{"formula": "claudetite (arsenic trioxide)", "xc": "HSE06+D3", "average volume per atom [A^3/atom]": 15.2, "measured": "volume = 15.74 Å³/atom (diffraction)"}
{"formula": "Rb3BrF", "sg": "P3m1", "xc": "optB86b-vdW", "average volume per atom [A^3/atom]": 39.2}
{"formula": "hexagonal AcCl₃ (actinium chloride)", "sg": "P6₃/m", "xc": "r2SCAN+rVV10", "average volume per atom [A^3/atom]": 28.6, "measured": "volume = 28.74 Å³/atom (diffraction)"}
{"formula": "B3 calcium oxide", "xc": "r2SCAN+rVV10", "average volume per atom [A^3/atom]": 17.6, "measured": "CaO (Fm-3m): volume = 13.91 Å³/atom (diffraction)"}
{"formula": "orthorhombic CuMgP", "sg": "Pnma", "xc": "r2SCAN", "average volume per atom [A^3/atom]": 14.7}
{"formula": "MgAl2", "sg": "I4/mmm", "xc": "r2SCAN", "average volume per atom [A^3/atom]": 17.9}
{"formula": "C14 VBe2", "sg": "P63/mmc", "xc": "r2SCAN", "average volume per atom [A^3/atom]": 9.7}
{"formula": "monoclinic Si₂ON₂ (disilicon dinitride oxide)", "sg": "C2/c", "xc": "r2SCAN", "average volume per atom [A^3/atom]": 8.0, "measured": "Si2ON2 (Cmc21): volume = 11.70 Å³/atom (diffraction)"}